Computed values

C14H14N4O6 (P-1) / GW (G0W0 from PBE) / computed minimum direct band gap: 4.480 eV
Cd3Zn4SSe6 (Cm), +1.5% uniaxial strain along [010], other dimensions held / HSE06 / computed minimum direct band gap: 1.907 eV / strain energy per atom: 1.282 meV per atom / uniaxial stress (+ tensile, − compressive): 1.359 GPa
PuRh3 (Pm-3m) / LDA (VWN) (remark: doubtful) / N(E) within ~0.2 eV of EF: 4.258 states/eV per atom
monoclinic C5H10N2Te2 (C2/c, no. 15), pressure: 4 GPa / HSE06+D3(BJ) / computed E_gap: 1.80 eV
monoclinic Hf1 O8 Si2 Zr1 (Cm, no. 8) / r2SCAN / computed E_gap: 4.98 eV
triclinic C20H16 (P-1, no. 2), pressure: 3 GPa / HSE06+D3 / lattice parameter a: 7.213 Å / unit-cell parameter b: 7.336 Å / c-axis length: 11.73 Å / density ρ: 1.497 g/cm³ / ⟨dNN⟩: 1.139 Å / min. C–1NN distance: 1.063 Å; vs expt.: C20H16 (P-1): a = 7.632, b = 7.818, c = 12.445 Å (single crystal, 143 K, single-crystal X-ray diffraction, on the paper's own axes)
cubic Ni1 O4 Sr2 (Fd-3m, no. 227) / SevenNet-l3i5 (machine-learned potential) / longitudinal wave velocity of the polycrystalline aggregate: 5.413 km/s / isotropic aggregate VS: 2.559 km/s / elastic-constant Debye temperature TD: 341.5 K
tetragonal Co1 Pd3 Zr8 (P4/mmm, no. 123), keeping the Ti8CoPd3 lattice / PBEsol+DMFT / largest paramagnetic-state d-shell local moment at long times: 0.240 Bohr magnetons / largest instantaneous d-shell magnetic moment: 1.413 Bohr magnetons / quasiparticle mass enhancement 1/Z: 1.076
rhombohedral Cr3 Hf2 N7 Ti2 (R3m, no. 160) / MACE-MPA-0 (machine-learned potential) (remark: without LO-TO splitting) / highest phonon wavenumber at q = 0 (without LO–TO splitting): 480 cm-1
Li3PSe4 (Pmn21), -1.6% biaxial strain in the (010) plane / rMS-RPBEl (remark: doubtful) / electron band mass: 0.69 m_e
tetragonal Co3 Cr1 V4 (P4/mmm, no. 123), under biaxial strain of -1% in the (001) plane / SevenNet-l3i5 (machine-learned potential) / volume: 12.1 Å³ per atom
Au2CuSn4 (C2/m) / r2SCAN / lattice parameter a: 12.77 Å / unit-cell parameter b: 4.186 Å / c-axis length: 7.081 Å / density ρ: 9.816 g/cm³ / ⟨dNN⟩: 2.700 Å / conventional-cell β: 123.6 °
cubic F4 Ge1 (I-43m, no. 217), pressure: 2 GPa / r2SCAN+D3(BJ) / strong-absorption edge at α = 10 × 10⁴ cm⁻¹: 6.556 eV / spectral reflectance at 589 nm: 3.329 % / 589 nm refractive index: 1.446 / optical extinction coefficient at a wavelength of 589 nm: 0.000 / 193 nm refractive index: 1.734 / optical extinction coefficient at a wavelength of 193 nm: 0.098
CdHg3S2Te2 (R3m) / MACE-MPA-0 (machine-learned potential) / volume: 32.0 Å³ per atom
orthorhombic Ni1 Pd4 Rh1 (Amm2, no. 38) / BLYP / net magnetization: 0.55 Bohr magnetons per atom
cubic Al4 Co1 Cu1 O8 (F-43m, no. 216) / r2SCAN+rVV10 / computed E_gap: 0.00 eV
Ti2GaSi (P63/mmc) / PET-OMAD-S (machine-learned potential) (remark: without LO-TO splitting) / highest phonon wavenumber at q = 0 (without LO–TO splitting): 444 cm-1
tetragonal ordered Nb2.5Ta0.5W2 (P4/mmm, no. 123) / PBEsol (remark: without LO-TO splitting) / highest phonon wavenumber at q = 0 (without LO–TO splitting): 261 cm-1
monoclinic CH4N2O (P2_1/c, no. 14) / rVV10 / volume: 8.9 Å³ per atom
YMnRh2 (P4/mmm) / PET-OMat-S (machine-learned potential) / volume: 17.0 Å³ per atom
tetragonal Ag1 La1 O4 Ti1 (P4/nmm, no. 129), pressure: 9 GPa / HSE06 / computed minimum direct band gap: 4.108 eV
orthorhombic Ca1 La3 Te4 (Cmmm, no. 65) / PBEsol / N(E) within ~0.2 eV of EF: 0.569 states/eV per atom
orthorhombic H1 Li1 Te1 (Pmc2_1, no. 26), under biaxial strain of +2.25% in the (100) plane / PBEsol / volume: 22.8 Å³ per atom
MnTe (I4/m), on the lattice of NiTe / r2SCAN / N(E) within ~0.2 eV of EF: 0.554 states/eV per atom / spin polarisation near the Fermi level: -17.12 % / single-crystal elastic constant C11: 91.73 GPa / single-crystal elastic constant C12: 100.8 GPa / single-crystal elastic constant C13: 57.35 GPa / single-crystal elastic constant C33: 130.3 GPa
rhombohedral Al1 Ga3 N3 P1 (R3m, no. 160), -1.5% equibiaxial strain in (0001), other strain components zero / HSE06 / computed minimum direct band gap: 0.888 eV / strain energy per atom: 7.747 meV per atom / average in-plane normal stress (+ tensile, − compressive): -6.367 GPa
SrTa4O11 (P6322), at 16 GPa / ωB97X / computed minimum direct band gap: 10.63 eV
rhombohedral Nb1 Se6 Ta1 V2 (R3, no. 146) / PBEsol / net magnetization: 0.25 Bohr magnetons per atom
monoclinic C4 Hf1 Mo1 Ti2 (C2/m, no. 12) / PBEsol / formation energy: -0.73 eV atom⁻¹
orthorhombic P2 Si1 Zn1 (Pna2_1, no. 33), under uniaxial strain of +1.5% in the [100] direction / HSE06 / first-shell Si bond distance (max.): 2.266 Å / strain averaged over the two transverse directions: -0.331 %
orthorhombic Ag1 Pd1 Rh1 Zr1 (Pmmm, no. 47) / PBEsol / B0: 187 GPa
tetragonal Hf1 Ni2 Si4 Zr1 (P4mm, no. 99), pressure: 6 GPa / BEEF-vdW / N(E) within ~0.2 eV of EF: 0.590 states/eV per atom
triclinic C26H34N4 (P-1, no. 2), pressure: 2 GPa / PET-OMat-S+D3(BJ) (machine-learned potential) / volume: 7.1 Å³ per atom; vs expt.: C26H34N4 (P-1) at ambient pressure: volume = 8.30 Å³/atom (173 K, diffraction)